How well do first-principles methods describe Tb2AuAl6Si4 (R-3m)?

Volume: calculated: r2SCAN meta-GGA 19.64 Å³/atom | experiment: 19.61 Å³/atom (293 K, diffraction)